* Hf$_3$SeS$_5$, 2D slab: revPBE (remark: doubtful: it includes the strain energy of another functional's geometry) enthalpy of mixing from the two-dimensional end members HfS$_2$ and HfSe$_2$ of the same structure type -1.014 meV/atom
* LaTiGe$_2$ in Cmcm, #63, neutral germanium vacancy (5-fold site), periodic cell with 32 atoms: r2SCAN meta-GGA DOS near E$_F$ (about ±0.4 eV) 0.692 states/eV per atom
* ω-Zr in P6/mmm, neutral C interstitial, 36-atom cell: DFT (PBE) DOS near E$_F$ (about ±0.4 eV) 1.029 states/eV per atom
* SrCo$_2$Ge$_2$ in I4/mmm, #139, (1 0 1) surface, thickness t = 3.7 Å: PET-MAD-S 1.6 (machine-learned potential) surface energy 1.31 J/m2
* K2TaSbO6 in Fm-3m, Cl substituting for O, 1 in 24: DFT (PBEsol) computed largest E$_g$ near the Fermi energy 1.790 eV, computed HOMO-LUMO gap 0.000 eV
* Cu$_2$CdSn in P-6m2, #187: MACE-MPA-0 (machine-learned potential) c$_{44}$ 25.84 GPa, Hill-averaged Poisson ratio 0.394, v$_L$ (polycrystal) 3.367 km s⁻¹, polycrystalline shear wave velocity 1.407 km s⁻¹, Debye temperature Θ$_D$ from the average sound velocity 176.8 K
* GaScO$_3$ in Cm, #8, neutral oxygen vacancy (next to 1 Ga and 2 Sc), periodic cell with 30 atoms: DFT (PBE) average nearest-neighbor outward relaxation at the defect site -0.175 Å, maximum host-atom displacement 0.260 Å
* eta-AuSn4 in Ccce: DFT (PBEsol) E$_{form}$ -0.12 eV atom⁻¹; vs experimental value: AuSn4 (η, Aea2): formation enthalpy -38.7 kJ/mol (273 K)
* zinc-blende indium phosphide, (1 1 0) surface, thickness t = 16.9 Å: HSE06@PBE ionisation energy 5.55 eV; vs experimental value: ionisation energy 5.68 eV (single crystal, (110) face, photoelectric threshold)
* Bi$_2$S$_2$BrCl in Pmn2$_1$, #31: DFT-LDA m$_h$* (harmonic average over directions) 0.743 mₑ
* ordered Sc$_{0.5}$Al$_{0.5}$N in P4/mmm, #123: PET-OMAD-S (machine-learned potential) average volume per atom 9.9 A^3/atom
* CaGa$_4$O$_7$ in C2/c, #15, neutral gallium vacancy (site 2 of 2), pure-element reservoirs, 24-atom supercell: DFT (PBE) formation energy 9.41 eV
* Pd in Fm-3m, (111) surface, 8.9 Å film: WC electron work function 5.36 eV; vs experimental value: work function 5.55 eV ((111) face)
* CuPt in P4/mmm, #123, (1 1 0) surface, thickness t = 5.9 Å: DFT (PBE) computed E$_{gap}$ 0.00 eV
* SnGe$_4$SeTe$_4$ in R3m, #160: DFT-LDA computed E$_{gap}$ 0.52 eV
* cubic Laves phase TaCo$_2$, iron-on-cobalt substitution, 1 of 16 replaced: DFT (PBE) DOS near E$_F$ (about ±0.4 eV) 1.405 states/eV per atom, spin polarization near the Fermi level -14.58 %, maximum spin magnetic moment on a single atom 1.717 μB